Simulation summary

r²SCAN gives La2FeSn (space group Pnma, orthorhombic) (remark: doubtful: it includes the strain energy of another functional's geometry) an E_form of -0.3 eV atom⁻¹.
HSE12s gives Zr10CrW (space group P-1, triclinic) a DOS within ~0.4 eV of EF of 1.036 states/eV per atom.
HSEsol gives Hf2Au4Cd3 (space group P-3m1, trigonal) a DOS within ~0.2 eV of EF of 0.323 states/eV per atom.
r²SCAN gives magnesium oxide (MgO) (space group Fm-3m, cubic) a calculated direct band gap of 5.728 eV. Measurements on it find a band gap of 7.6 eV.
rSCAN gives FeRh3Al2 (space group P4/mmm, tetragonal) ((001)-plane biaxial strain: -2.4%) a calculated energy band gap of 0.0 eV.
GGA-PBEsol gives Ag2CuAlS4 (space group I-4) a volume of 20 Å3/atom.
r²SCAN gives YScGaN3 (space group Imm2) a hole effective mass mh* harmonically averaged over directions of 0.496 m₀.
r²SCAN predicts that Os9O10 (space group P-1, triclinic) (lattice fixed to that of Fe9O10) has a DOS within ~0.4 eV of EF of 0.493 states/eV per atom.
r²SCAN gives Ti2TaMoC3 (space group P-1, triclinic) (P-1 site ordering, fraction of unlike pairs = 80%) an E_form of -0.7 eV atom⁻¹.
GGA-PBEsol predicts that Sc3VCo4 (space group P4/mmm, tetragonal) has an E_form of -0.3 eV atom⁻¹.
rev-vdW-DF2 gives Pt3SeS3Te2 (space group P3m1) an E_form of -0.4 eV atom⁻¹.
r²SCAN predicts that beta-cobalt (ε_[001] = -3%, uniaxial) has a DOS within ~0.2 eV of EF of 0.712 states/eV per atom, a mean Fermi velocity ⟨vF⟩ of 5.235 10⁵ m/s, a spin polarisation near the Fermi level of -67.07 % and a largest on-site spin moment of 1.979 μB. Experimentally, Co (cubic close-packed (fcc), nanocrystalline, Fm-3m) has an ordered moment of 1.8 μB (film, 21.6 nm, for Co, 300 K, SQUID magnetometry).
MVS predicts that Ni2Ag3 (space group Immm, orthorhombic) (lattice fixed to that of Ni2Cu3) has a DOS within ~0.2 eV of EF of 0.698 states/eV per atom.
r2SCAN+SOC predicts that Cu3Ta13 (space group Amm2, orthorhombic) (lattice fixed to that of Cu3Mo13) has a DOS within ~0.4 eV of EF of 0.763 states/eV per atom.
rVV10 gives C2H6Mg (space group P21/c) (remark: doubtful: two programs disagree under rVV10) a calculated energy band gap of 3.4 eV.
GGA-PBEsol predicts that BaCoGa6 (space group P4/mmm, tetragonal) (under 15 GPa pressure) has a DOS within ~0.2 eV of EF of 0.397 states/eV per atom.